Simulation summary

Within DFT (PBE), tetragonal HfO8Si2Sn (#119) is found to have a hole mass (harmonic mean over directions) of 2.407 m_e. Experiment gives ZnSe (F-43m) a longitudinal speed of sound of 4.58 km/s, a transverse speed of sound of 2.46 km/s and a Debye temperature of 270 K (cubic, single crystal). Within PET-OMat-S+D3(BJ) (machine-learned potential), zinc-blende ZnSe (#216) is found to have a longitudinal speed of sound in a polycrystal of 4.338 km/s, a transverse speed of sound in a polycrystal of 2.276 km/s and an elastic Debye temperature of 267.8 K. As measured, TiSi2 (Fddd) at ambient pressure has a volume of 14.14 Å³/atom (diffraction). C54 titanium disilicide (#70) (at 5 GPa) was studied in DFT (PBE), where its volume equals 14 Å³ per atom. W3MnCo4P4 (Pm) was studied in DFT (PBEsol), where its magnetic moment equals 0.3 μB per atom. Within r2SCAN+D3(BJ), cubic O8SnZr3 (#221) is found to have a volume of 11 Å³ per atom. Within PBE+D3(BJ), InBNP (P-6m2) (at 1 GPa) is found to have a computed smallest direct gap of 0.817 eV. Within DFT (PBE), orthorhombic AuCoFePd (#47) is found to have a density of states within about 0.2 eV of the Fermi level of 0.855 states/eV per atom, a mean Fermi velocity of 3.075 10⁵ m/s, a spin polarisation near the Fermi level of -68.58 % and a largest spin moment on one atom of 3.117 μB. ScAlN2 (P4/mmm) was studied in DFT (PBE), where its formation energy equals -1.6 eV per atom. A sheet of ordered W0.5Mo0.5Se2 was studied in PBE0@PBE, where its computed smallest direct gap equals 2.730 eV. TaWCN (Pmm2) was studied in rev-vdW-DF2, where its density of states within about 0.2 eV of the Fermi level equals 0.087 states/eV per atom. CuCd (Pm-3m) (+1% biaxial strain in the (001) plane) was studied in r2SCAN meta-GGA (remark: without LO-TO splitting), where its highest zone-center phonon equals 162 cm⁻¹. Within DFT (PBE), a sheet of GaSe is found to have an ionization energy of 5.8 eV. Within DFT (PBE), tetragonal B2Co4IrNb3 (#127) is found to have a magnetic moment of 0.0 μB per atom. In the lab, unstrained BaBiClO2 (Cmcm) shows a band gap of 3.71 eV (powder, UV-vis diffuse reflectance). orthorhombic BaBiClO2 (#63) (on the lattice of PbBiO2Cl) was studied in DFT (PBEsol), where its computed band gap equals 3.3 eV. Ba2ZrTaO6 (P4/mmm) was studied in DFT (PBEsol), where its lowest optical phonon at the zone centre (negative if imaginary) equals 92.96 cm⁻¹. Within PET-OMat-S (machine-learned potential), trigonal Cd4Hg2SSe5 (#156) is found to have an elastic constant C44 of 13.32 GPa, a Poisson's ratio (Hill average) of 0.348, a longitudinal speed of sound in a polycrystal of 3.294 km/s, a transverse speed of sound in a polycrystal of 1.592 km/s and an elastic Debye temperature of 172.3 K. Within revPBE, orthorhombic O8Ru3W (#65) is found to have a density of states within about 0.4 eV of the Fermi level of 0.553 states/eV per atom. Within PET-OMat-S (machine-learned potential), hexagonal CoSe (cobalt monoselenide) (#194) (-3.6% uniaxial strain along [0001]) (remark: without LO-TO splitting) is found to have a highest zone-center phonon of 269 cm⁻¹. orthorhombic AlAsGaIn2P3 (#25) (at 2 GPa) was studied in r2SCAN meta-GGA, where its volume equals 23 Å³ per atom. orthorhombic Fe2H2HfTi (#38) was studied in PBE+rVV10L, where its density of states within about 0.2 eV of the Fermi level equals 0.760 states/eV per atom, its spin polarisation near the Fermi level equals -13.13 % and its largest spin moment on one atom equals 0.311 μB. Ce2CdHgO6 (R32) (+2.4% biaxial strain in the (11-20) plane) was studied in DFT (PBEsol), where its energy relative to the unstrained cell equals 6.958 meV/atom and its mean in-plane stress, positive in tension equals 3.227 GPa. A sheet of CdSe (cadmium(II) selenide) was studied in rSCAN, where its computed smallest direct gap equals 1.616 eV. In the lab, unstrained CuSbS2 (Pnma) shows a smallest direct gap of 1.45 eV (powder, diffuse reflectance). Within DFT (PBE), chalcostibite copper antimony disulphide (#62) (+0.8% biaxial strain in the (001) plane) is found to have a computed smallest direct gap of 0.774 eV. Within DFT-LDA, trigonal Ga4SSeTe2 (#156) is found to have a lowest optical phonon at the zone centre (negative if imaginary) of 11.67 cm⁻¹.